Calculated properties

| Crystal | Space group | System | Theory | Remark | Result | observed |
|---|---|---|---|---|---|---|
| brookite TiO2(0 1 0) surface | Pbca, #61 | 4.6 Å thick film | r2SCAN | - | CBM depth below vacuum 4.71 eV | TiO2 (rutile, P42/mnm): electron affinity 4 eV |
| Pb3SSe2 | C2/m, #12 | - | PBEsol | - | computed E_LUMO − E_HOMO 0.168 eV; computed largest energy gap near the Fermi level 0.285 eV | - |
| BaZrP2O8 | P-3m1, #164 | Ge_P, 1 out of 6 | PBE | doubtful: it includes the strain energy of another functional's geometry | energy of substitution 4.96 eV | - |
| CeCu2SiGe(1 0 0) surface | I4mm, #107 | 4.1 Å thick film | PBE+D3 | - | net spin moment 0.17 μ_B/atom | - |
| α-GeSe | - | freestanding sheet, 2 monolayers | rSCAN | - | CBM depth below vacuum 3.55 eV | GeSe (Pnma): electron affinity 4.27 eV (ionisation energy less the band gap) |
| PdNi(10-11) surface | R-3m, #166 | 7.0 Å thick film | PBE | - | net spin moment 0.54 μ_B/atom | - |
| RuNbO4 | F222, #22 | - | r2SCAN | doubtful | density of electronic states g(E) within roughly 0.4 eV on either side of the Fermi level 0.308 states/eV per atom; spin polarisation of the electronic states near the Fermi level -61.64 % | - |
| β-MgSO4 | - | N_O (site 2 of 3), doped with 6.25% nitrogen | PBEsol | - | lattice parameter a 8.646 Å; lattice parameter b 6.713 Å; c lattice constant 4.780 Å; average nearest-neighbor distance at the doped site 1.561 Å; volume change per atom 1.660 % | - |
| PtPd2NiGe4 | Pm | As substituting for Ge (next to 2 Ni, 3 Pd and 1 Pt), 6.25% As | r2SCAN | - | density of electronic states g(E) within roughly 0.4 eV on either side of the Fermi level 0.312 states/eV per atom | - |
| Cu3In2AlO6 | - | thin (100)-oriented layer, ~14 Å thick, indexed on the ordered crystal's axes | PBEsol | - | lattice parameter a 3.131 Å; lattice parameter b 6.731 Å; mean nearest-neighbour distance 1.878 Å; out-of-plane distance between the outermost atoms 13.53 Å | - |
| GaP | R-3m, #166 | neutral P_Ga, in-plane strain: +0.75% biaxial, plane: (0001), cell size: 28 atoms, μ_P at the P-rich limit | PET-OMat-S (machine-learned potential) | - | E_form 1.08 eV | - |
| Cd4TeSe2S | P-42m, #111 | - | PET-OMAD-S (machine-learned potential) | - | average volume per atom 28.7 Å^3/atom | - |